Computed values

WC gives PbSrTi2O6 [P4/mmm] (pressurized to 5 GPa) a theoretical minimum vertical band gap of 1.579 eV.
PBE+U predicts that Na2MnO3 [C2/m] has an average volume per atom of 11 A^3/atom.
GGA-PBE predicts that NbTaCSi [R3m] has an electronic DOS in a window of about ±0.2 eV centered on the Fermi energy of 0.674 states/eV per atom and an average v_F of 4.958 10⁵ m/s.
GGA-PBEsol gives rhombohedral LaGaO3 an average volume per atom of 12 A^3/atom. Measurements on it find a volume of 11.91 Å³/atom (diffraction).
rev-vdW-DF2 gives In2B2N3P [P-6m2] (remark: doubtful) an electronic DOS in a window of about ±0.2 eV centered on the Fermi energy of 0.370 states/eV per atom.
rigid-ion Morse (force field) gives ScAlO3 [R32] (-2.4% uniaxial deformation along [0001]) an average volume per atom of 10 A^3/atom. In experiments on unstrained ScAlO3 (Pnma), the volume is 9.30 Å³/atom (283 K, diffraction).
optB88-vdW predicts that TaSi [Fm-3m] has an electronic DOS in a window of about ±0.2 eV centered on the Fermi energy of 0.585 states/eV per atom, an average v_F of 6.459 10⁵ m/s, a Voigt–Reuss–Hill shear modulus of 73.06 GPa, a polycrystalline Young's modulus (Hill) of 190.0 GPa, an elastic constant C11 of 385.8 GPa and an elastic constant C12 of 44.97 GPa.
GGA-PBEsol gives Zn3PSb [Pmm2] a heat of formation of 0.0 eV atom⁻¹.
GFN1-xTB (tight binding) predicts that Al8P3As5 [R3m] has an average volume per atom of 22 A^3/atom.
MACE-MPA-0 (machine-learned potential) predicts that Ru6Rh7Co [P3m1] ((0001) biaxial strain, ε_∥ = +2%, ε_⊥ = 0) has an elastic strain energy of 24.41 meV per atom and a direction-averaged in-plane stress σ_ip (positive for tension) of 13.28 GPa.
PBE+D3(BJ) gives NbSSe [R3m] (+0.8% biaxial strain parallel to (0001)) a strain component in the direction normal to (0001) of -0.234 %.
GGA-PBEsol predicts that bridgmanite (MgSiO3) [Pnma] (+1.5% uniaxial deformation along [100], cell otherwise fixed) has a directional harmonic mean hole mass ⟨1/m_h*⟩⁻¹ of 1.404 mₑ, an elastic strain energy of 2.628 meV per atom and a stress along the uniaxial loading direction (positive for tension) of 7.382 GPa.
HSE06@PBE predicts that YGaN2 [P-4m2] (-0.75% uniaxial deformation along [001]) has a theoretical energy band gap of 1.5 eV.
PET-OMat-S (machine-learned potential) gives PtCoGeSi [P21] a bulk elastic modulus of 157 GPa.
mBJ predicts that NaY2FeO6 [R-3] (+3% uniaxial deformation along [0001], cell otherwise fixed) has a magnetic moment per atom of 0.3 Bohr magnetons per atom.
SevenNet-l3i5 (machine-learned potential) predicts that Bi2NClI2 [P-4m2] has a lowest optical phonon frequency at Γ (imaginary shown as negative) of -217.0 1/cm.
r²SCAN gives Nb2W5 [C2/m] (+1% uniaxial deformation along [100]) an average volume per atom of 16 A^3/atom.
GGA-PBE gives Si7C3Ge4 [R3m] ((0001) biaxial strain, ε_∥ = -3%, ε_⊥ = 0) (remark: doubtful) an elastic strain energy of 17.61 meV per atom.
vdW-DF-C09 gives HfPtSe4 [C2/m] (+2% biaxial strain parallel to (100)) an elastic strain energy of 5.910 meV per atom and a direction-averaged in-plane stress σ_ip (positive for tension) of 2.137 GPa.
PET-OMat-S (machine-learned potential) predicts that TaW [R-3m] has an average volume per atom of 18 A^3/atom.
MEAM (force field) predicts that Mn2Fe3 [Fmmm] (remark: without LO-TO splitting) has a highest phonon wavenumber at q = 0 (without LO–TO splitting) of 265 1/cm.
PBE+U gives NaCuNiO2 [Pnma] a max. atomic spin moment m_s of 1.270 μB.
LAK predicts that a 2D sheet of InAlO3 has a theoretical energy band gap of 1.2 eV.
GGA-PBE predicts that Ge3Si3N8 [Pm] has a directional harmonic mean hole mass ⟨1/m_h*⟩⁻¹ of 1.205 mₑ.
revPBE predicts that β-Co has a bulk elastic modulus of 198 GPa. Experimentally, Co (Fm-3m) has a bulk modulus of 182 GPa (300 K).
GGA-PBE gives Pb3ZrTi2O9 [Pm] (remark: doubtful) a directional harmonic mean hole mass ⟨1/m_h*⟩⁻¹ of 0.501 mₑ.
revPBE gives InAlSb2 [R3m] (remark: doubtful: it includes the strain energy of another functional's geometry) a heat of formation of -0.2 eV atom⁻¹.
GGA-PBE gives Ag6PbO5 [I4mm] a theoretical energy band gap of 0.0 eV.
vdW-DF gives rhombohedral Bi (-1% biaxial strain parallel to (0001)) an electronic DOS in a window of about ±0.2 eV centered on the Fermi energy of 0.113 states/eV per atom, an elastic strain energy of 1.280 meV per atom and a direction-averaged in-plane stress σ_ip (positive for tension) of -0.457 GPa.
GGA-PBEsol predicts that HfVO4 [I-4m2] (F222 before optimization) has a D_calc of 6.657 g/cm^3, an average nearest-neighbor distance ⟨d_NN⟩ of 1.947 Å, an a of 3.840 Å, a c of 9.926 Å and a closest interatomic contact involving vanadium of 1.930 Å.
PBE+D3(BJ) predicts that SbTaBi2I2 [P-6m2] has a D_calc of 9.469 g/cm^3, an average nearest-neighbor distance ⟨d_NN⟩ of 3.072 Å, an a of 3.590 Å, a c of 15.31 Å and an average of the 4 shortest interatomic distances from the Bi site of 3.141 Å.
GGA-PBEsol predicts that Si8C3Ge5 [Cm] (-1.2% biaxial strain parallel to (001)) has an average volume per atom of 17 A^3/atom.